Calculated properties

ordered CuGa0.5Al0.5O2 [P-3m1, No. 164], biaxial ε∥ = +2%, (0001) plane by r²SCAN → average volume per atom 10.7 Å³ per atom
FePt2Ni9 intermetallic [P4/mmm, No. 123] by DFT-LDA → net magnetization 0.72 μB per atom
PbSiC2 [P-4m2, No. 115] by DFT-LDA → calculated lowest direct band-gap energy E_dir 1.302 eV
monostrontium ruthenate [I4/mcm, No. 140], ε_[110] = +2.4%, uniaxial by vdW-DF-C09 → net magnetization 0.15 μB per atom; vs experiment: unstrained SrRuO3 (orthorhombic perovskite, Pnma): saturation moment per atom = 0.32 μB (single crystal, magnetization)
ordered Sc0.5Ga0.5N [Fd-3m, No. 227] by AM05 → energy relative to the P4/mmm ordering -54.17 meV per atom
Bi2Se2Te, sheet, +1.6% biaxial strain in its plane by HSE06@PBE → calculated lowest direct band-gap energy E_dir 1.934 eV
La2LuScO6 [Pm] by GGA-PBEsol (remark: doubtful) → hole eff. mass (directional harmonic avg.) 2.529 m₀
HgS [P3221] by GW (G₀W₀@PBE) → calculated band gap 2.99 eV; vs experiment: band gap = 2.1 eV (red HgS)